According to r2SCAN, cubic Zn<sub>4</sub>Se<sub>3</sub>S in Pm-3m has a density of 6.064 g/cm³, a mean distance to the nearest neighbour of 2.628 Å, a lattice constant a of 5.257 Å and a mean distance from Zn to its 6 nearest neighbours of 2.628 Å.
According to PBE, an As<sub>Te</sub> center (next to 3 Sb) in a sheet of BiSbSTe<sub>2</sub> (12.5% As doping) (remark: doubtful: the k-mesh, or the interpolation on it, may be too coarse) has a net spin moment of the cell of 0.999 μB and a largest spin moment on one atom of 0.210 μB.
At the PBE level, L12 Pt<sub>3</sub>Mn in Pm-3m shows a volume of 15 Å³ per atom. In the lab, it shows a volume of 14.80 Å³/atom (diffraction).
At the PBE level, monoclinic TaNbO<sub>5</sub> in Pm shows a lattice constant a of 3.867 Å, a lattice constant b of 3.880 Å and a lattice constant c of 6.839 Å.